{"compound": "VMnSe₂", "space_group": "P3̄m1, trigonal", "method": "DFT-r2SCAN", "calculated energy gap [eV]": 1.32}
{"compound": "LuThPd2", "space_group": "Amm2", "method": "DFT-PBE", "calculated energy gap [eV]": 0.00}
{"compound": "LuNiGa", "space_group": "Pnma", "method": "DFT-r2SCAN", "calculated energy gap [eV]": 0.00}
{"compound": "KNaB2O4", "space_group": "P21/m", "method": "DFT-HSE06", "calculated energy gap [eV]": 5.70}
{"compound": "cubic perovskite CdCsBr₃", "method": "DFT-r2SCAN", "calculated energy gap [eV]": 1.42, "experimental value": "CdCsBr3 (P63/mmc): optical gap 4.1 eV (experimental value quoted from earlier work)"}
{"compound": "BaTlI₃", "space_group": "R3̄, rhombohedral", "method": "HSEsol", "calculated energy gap [eV]": 3.99}
{"compound": "YLiRb₂F₆", "space_group": "Fm3̄m, cubic", "method": "DFT-r2SCAN", "calculated energy gap [eV]": 8.09}
{"compound": "RbSb2O3Br", "space_group": "R3m", "method": "DFT-HSE06", "calculated energy gap [eV]": 3.99}